monoclinic ordered SnS1.25Te0.75 (No. 8), neutral S vacancy (site 2 of 4), 24-atom supercell, referenced to the pure elements
functional: PET-OMat-S (machine-learned potential)
formation energy E_f: 0.9 eV

alpha-elemental tin, (001)-oriented surface, d_slab = 5.0 Å, hydrogen termination
functional: LDA
CBM depth below vacuum: 4.1 eV

monoclinic B2NAs (No. 12), (010)-oriented surface, thickness t = 6.5 Å
functional: PET-MAD-S 1.6 (machine-learned potential)
specific surface energy: 0.4 J/m²

tetragonal ScTaO4 (scandium orthotantalate) (No. 119), (100)-oriented surface, thickness t = 3.9 Å
functional: r²SCAN
ionization potential (IP): 7.6 eV

hexagonal intermetallic Mn3Sn (No. 194), (0001)-oriented surface, thickness t = 4.2 Å
functional: PBEsol
specific surface energy: 1.8 J/m²

cubic manganese platinum antimonide (MnPtSb) (No. 216), (110)-oriented surface, thickness t = 8.8 Å
functional: r²SCAN
calculated band-gap energy: 0.0 eV

orthorhombic intermetallic IrNi2Au (No. 47)
functional: PBE
volume per atom: 14 Å3/atom

tetragonal intermetallic NiW (No. 123), (110)-oriented surface, thickness t = 9.4 Å
functional: PBE
electronic density of states near the Fermi level (within about 0.2 eV): 0.898 states/eV per atom

MgZnO2 (P3m1), Fe substituting for Zn, 1 in 9
functional: PBEsol
substitution energy E_sub: 1.6 eV

hcp elemental rhodium (No. 194), (0001)-oriented surface, thickness t = 8.7 Å
functional: WC
electronic density of states near the Fermi level (within about 0.2 eV): 1.956 states/eV per atom

orthorhombic platinum nickel germanide (PtNiGe2) (No. 31), (100)-oriented surface, thickness t = 3.6 Å
functional: PBEsol
specific surface energy: 1.2 J/m²

orthorhombic ordered PtGe0.5Si0.5 (No. 51), (100)-oriented surface, thickness t = 4.9 Å
functional: PBEsol
specific surface energy: 0.8 J/m²

tetragonal CuAl2 (copper dialuminide) (No. 139), substitutional Pt on the Cu site, 1 in every 9 substituted
functional: PBE+D3(BJ)
electronic density of states near the Fermi level (within about 0.4 eV): 0.345 states/eV per atom

trigonal C5Si (No. 156), substitutional Al on the C site (site 5 of 5), biaxially strained by +0.75% in the (0001) plane ({111} in cubic notation), substituted fraction 1/45
functional: GFN1-xTB (tight binding)
calculated largest spacing between adjacent energy levels near the Fermi level: 1.360 eV
calculated energy gap between occupied and unoccupied states: 0.000 eV

NbW3Se8 (Pmm2)
functional: GFN1-xTB (tight binding)
electronic density of states near the Fermi level (within about 0.4 eV): 0.356 states/eV per atom

hexagonal magnesium manganese tin germanide (MgMn6SnGe5) (No. 187)
functional: r2SCAN+rVV10
net spin moment: 1.1 Bohr magnetons per atom

tetragonal Cs2InBiBr4Cl2 (No. 139)
functional: PBE
volume per atom: 41 Å3/atom

rhombohedral scandium aluminum indium oxide (ScAl2InO6) (No. 146)
functional: RPBE
calculated largest spacing between adjacent energy levels near the Fermi level: 3.605 eV
calculated energy gap between occupied and unoccupied states: 3.605 eV

orthorhombic NaO4Cl (No. 63)
functional: HSE06@PBE
calculated band-gap energy: 7.8 eV

breithauptite (nickel monoantimonide) (No. 194), (11-20)-oriented surface, thickness t = 7.8 Å
functional: LDA
WF: 4.9 eV

rhombohedral titanium niobium nitride (Ti3NbN4) (No. 166)
functional: PET-OMat-S (machine-learned potential)
min. optical phonon freq. at Γ (imag. as negative): 122.9 cm-1

rhombohedral CdHgAsI (No. 160), (11-20)-oriented surface, thickness t = 4.4 Å
functional: vdW-DF-cx
CBM depth below vacuum: 2.8 eV

orthorhombic BN (boron nitride) (No. 42), two-dimensional (2D) nanosheet, 1-layer slab
functional: LDA
calculated lowest direct bandgap: 4.603 eV
experimental value: BN (hexagonal (h-BN), P63/mmc): smallest direct gap = 6.45 eV (film, doped, 300 K, photocurrent excitation spectroscopy)

rhombohedral ordered Cd0.5Hg0.5Se0.5Te0.5 (No. 160), (11-20)-oriented surface, thickness t = 4.6 Å
functional: PW91
specific surface energy: 0.2 J/m²